DFT results

CrRu₂Sn (space group R3̄m), gallium dopant on a tin site (Ga_Sn), substituted fraction x = 1/8 by PBEsol+DMFT -> largest screened d-shell local moment in the paramagnetic phase 2.715 Bohr magnetons, max. d-shell μ_inst 3.102 Bohr magnetons
alpha-potassium tetrabromozincate, neutral missing potassium atom (v_K) (site 2 of 2), vs. pure elements, 28 atoms/cell by HSE06 (remark: doubtful: it includes the strain energy of another functional's geometry) -> ΔE_f 5.29 eV
Ta₃W₅ (space group Im3̄m) by rev-vdW-DF2 (remark: doubtful: it includes the strain energy of another functional's geometry) -> mixing energy relative to W and Ta in the Im3̄m structure -101.8 meV per atom
TiCo₂Se₃ (space group P2₁/m), freestanding sheet, number of layers: 1 by rVV10 (remark: doubtful) -> mean density of states in a window of roughly ±0.2 eV centred on E_F 0.610 states/eV per atom
Sr2Ni3, (100) film, about 8 Å thick by PBEsol -> mean density of states in a window of roughly ±0.2 eV centred on E_F 1.184 states/eV per atom
Zn₇S₄Se₃ (space group R3) by LDA -> calculated widest DOS gap near the Fermi level E_F 1.666 eV, calculated electronic gap between occupied and empty levels 1.666 eV
Pd₇AuAl₈ (space group Cm) by PBEsol -> mean density of states in a window of roughly ±0.4 eV centred on E_F 0.374 states/eV per atom
TaSi2 (space group P3212), K substituting for Ta, 1 in 9 by r2SCAN+rVV10 -> substitutional energy 6.93 eV
Sc₂InAlN₄ (space group Pmm2), carbon dopant on a nitrogen site (C_N) (site 1 of 8), 6.25% C doping by SCAN (remark: doubtful: the moment doesn't fit the electron count, so bands are partly filled on this k-mesh) -> calculated widest DOS gap near the Fermi level E_F 0.908 eV, calculated electronic gap between occupied and empty levels 0.000 eV
HfMn₂ (space group P6₃/mmc), (101̄0)-oriented surface, film 4.2 angstroms in thickness by r2SCAN (remark: doubtful: the cell isn't fully relaxed) -> E_surf 2.09 J/m2
Rh₄Pt₅ (space group I4/mmm) by LDA -> mean density of states in a window of roughly ±0.4 eV centred on E_F 1.558 states/eV per atom
HfTi₂NbN₄ (space group P4mm), boron dopant on a nitrogen site (B_N) (next to 1 Hf, 4 Nb and 1 Ti), substituted fraction x = 1/16 by r2SCAN -> unit-cell parameter a 3.106 angstrom, length of lattice vector c 8.749 angstrom, mean dopant–neighbour distance over the 6 closest atoms 2.161 angstrom, change in average atomic volume 1.134 %
AgAl₅ (space group P3̄m1), nickel dopant on an aluminum site (Ni_Al) (site 1 of 3), substituted fraction x = 1/20 by TM (remark: doubtful) -> mean density of states in a window of roughly ±0.4 eV centred on E_F 0.327 states/eV per atom
Ca₂PbSnO₆, (010) slab, roughly 12 angstroms thick, using the ordered phase's crystallographic axes by HSE12 -> calculated E_gap 2.65 eV
Ba5Nb4O15 (space group P-3m1), Cd substituting for Nb (3-fold site), 1 in 4 by PBEsol -> substitutional energy 11.28 eV
Co₃Al₂Si (space group P4/mmm), (110)-oriented surface, film 7.9 angstroms in thickness by r2SCAN -> mean density of states in a window of roughly ±0.2 eV centred on E_F 0.339 states/eV per atom, spin polarization P close to the Fermi level -1.20 %, highest spin magnetic moment among all atomic sites 1.210 Bohr magnetons
Y₃AgCu₂ (space group P4/mmm) by MACE-MPA-0 (machine-learned potential) (remark: without LO-TO splitting) -> maximum zone-center phonon frequency (no LO-TO splitting) 134 cm^-1
IrRhCoNi (space group R3m), (112̄0)-oriented surface, film 7.9 angstroms in thickness by HSE06 -> mean density of states in a window of roughly ±0.2 eV centred on E_F 0.367 states/eV per atom, spin polarization P close to the Fermi level -4.14 %, highest spin magnetic moment among all atomic sites 2.266 Bohr magnetons
lanthanum monoxide (LaO) (space group I4̄3m), (110)-oriented surface, film 10.5 angstroms in thickness by r2SCAN -> work function Φ 2.34 eV
Hg₇Se₂Te₅ (space group Cm), neutral missing mercury atom (v_Hg) (site 7 of 7), supercell size: 42 atoms by r2SCAN -> mean outward displacement of first-shell atoms from the defect site -0.285 angstrom, max. displacement of host atoms 0.305 angstrom
Ti₄BiN₂S (space group P6̄m2) by PET-OMAD-S (machine-learned potential) (remark: without LO-TO splitting) -> maximum zone-center phonon frequency (no LO-TO splitting) 546 cm^-1
copper(I) iodide (CuI), neutral antisite iodine on the copper sublattice (I_Cu) in a sheet, supercell size: 36 atoms by optPBE-vdW (remark: doubtful: a label or description may not fit the structure that was computed) -> work function Φ 5.10 eV
W2Co3Ni3 (space group R32), (10-10) surface, 9.7 Å film by HSE06 -> calculated E_gap 0.00 eV
Au₆Ag₅Ge (space group Immm) by PET-OMat-S (machine-learned potential) -> lowest zone-center optical phonon frequency (negative if imaginary) 35.29 cm^-1
Pd₅Sn (space group Cmme), (110)-oriented surface, film 9.1 angstroms in thickness by BEEF-vdW -> work function Φ 5.14 eV
SrMnTeO₆ (space group P312), (112̄0)-oriented surface, film 7.6 angstroms in thickness by BEEF-vdW -> electron affinity χ 5.38 eV
NaBiTi2O6 (space group R3), neutral Bi-on-Na antisite, 40-atom cell by LDA -> highest spin magnetic moment among all atomic sites 0.000 Bohr magnetons
škáchaite (CaCoC₂O₆), neutral missing carbon atom (v_C), vs. pure elements, 40 atoms/cell by r2SCAN -> ΔE_f 6.03 eV
zircon-type scandium arsenate (space group I4₁/amd), (110)-oriented surface, film 7.1 angstroms in thickness by r2SCAN -> ionization potential 8.19 eV
CdZn₃S₂Te₂ (space group P3m1), (112̄0)-oriented surface, film 6.2 angstroms in thickness by MGGAC -> electron affinity χ 3.34 eV
europium(II) molybdate (EuMoO₄) (space group I4₁/a), (001)-oriented surface, film 5.8 angstroms in thickness by PBEsol -> electron affinity χ 3.55 eV
kotulskite (PdTe) (space group P63/mmc) by r2SCAN -> volume per atom 21.7 Å3/atom; vs lab value: volume = 21.17 Å³/atom (diffraction)